crystal	symmetry	case	experiment	method	volume [Å³/atom]
silicon hexaboride	R-3m	-	SiB6 (Pm-3m): volume 10.06 Å³/atom (diffraction)	r²SCAN	10.2
ThZrO4	P2/c	-	-	HSEsol	13.2
CdAl	P63/mmc	-	-	r²SCAN+rVV10	18.9
MoGaAl	Cmcm	-	-	r²SCAN+rVV10	14.9
Lu8YAl7O24	P-1	-	-	PBE0	10.4
BaPdGe	P213	-	-	r²SCAN	26.3
In15BSbAs15	R3m	-	-	HSEsol	26.8
Sr4HfTi2O10	P21	-	-	HSE06	13.2
FeNi2	Immm	-	-	r²SCAN	10.9
Ca2Zr3O8	P-1	-	-	r²SCAN	13.9
Mn5Co2Rh2Au4Si	Cmmm	-	-	r²SCAN	14.4
Hf3ZrO8	C2/c	-	-	r²SCAN	14.1
Hf3HSe2	Imm2	-	-	optB86b-vdW	17.4
TiNb15Co16Ge12Si4	R3m	-	-	r²SCAN	15.0
NaLi3TiTeSe3	Pnma	ISPIN = 1	-	r²SCAN+rVV10	24.9
Cs2SrI4	Pbca	-	-	r²SCAN	56.6
Zr2As2O9	Cmcm	-	-	r²SCAN	14.2
Mn2Fe5OF2	P2/m	-	-	r²SCAN	13.2
V2B5	C2/m	-	-	r²SCAN	7.6
gallium fluoride	Cmcm	-	GaF3 (R-3c): volume 11.77 Å³/atom (293 K, diffraction)	r²SCAN	13.5
Na2B5C2N3	C2221	-	-	r²SCAN	10.9
NiAu2Tl3Bi3	P-62m	-	-	r²SCAN	25.2
Y4N3F3	R32	ISPIN = 1	-	r²SCAN	15.8
Hf4In2AlN2	P63/mmc	-	-	r²SCAN+rVV10	16.9